Crystal	Symmetry	Theory	Δn	Refractive index	expt.
CsNbB2O6	Pmn21	r²SCAN, of the electrons alone, at long wavelengths	0.055	1.814	-
BN (boron nitride)	Cmme, orthorhombic	r²SCAN, of the electrons alone	0.558	2.001	BN (hexagonal layered (hBN), P63/mmc): size of the birefringence 0.9 (single crystal, at 250 nm, optically negative, imaging spectroscopic ellipsometry); BN (zincblende, F-43m): refractive index 2.117 (nominally at 540-590 nm)